PET-OMat-S (machine-learned potential) run on Mg6W [Fm-3m, no. 225] finished: speed of sound (longitudinal, polycrystalline) = 5.156 km s⁻¹, vt (polycrystal) = 3.037 km s⁻¹, Debye temperature ΘD from the average sound velocity = 358.7 K
BEEF-vdW run on SbAsTe3 [C2/m] finished: bulk modulus = 22 GPa
GGA-PBEsol run on BaO5SrY2 [P-1, no. 2], biaxial ε∥ = -1.5%, (001) plane finished: total energy per atom referenced to zero strain = 3.813 meV atom⁻¹, average in-plane normal stress (+ tensile, − compressive) = -2.447 GPa
GFN1-xTB (tight binding) run on CoS4Ti2 [C2/m, no. 12] (remark: doubtful: it relaxed to a cell whose proportions differ from the given one's by over 8%) finished: density of states within about 0.2 eV of the Fermi energy = 1.908 states/eV per atom
r²SCAN run on BiGeLiTe3 [P3m1, no. 156] finished: cell volume per atom = 29.2 Å³ per atom
SevenNet-0+D3(BJ) (machine-learned potential) run on C2F6Hg2O6S2 [P-1, no. 2], at a pressure of 3 GPa finished: cell volume per atom = 12.6 Å³ per atom [measured: C2F6Hg2O6S2 (P-1) at ambient pressure: volume 15.53 Å³/atom (diffraction)]
GGA-PBEsol run on Bi2CeNi2Y [P-4m2, no. 115] finished: near-EF spin polarization = 77.53 %, maximum spin magnetic moment on a single atom = 0.678 μB
GFN1-xTB (tight binding) run on C2NTi3 [Immm, no. 71], at a pressure of 6 GPa finished: cell volume per atom = 9.4 Å³ per atom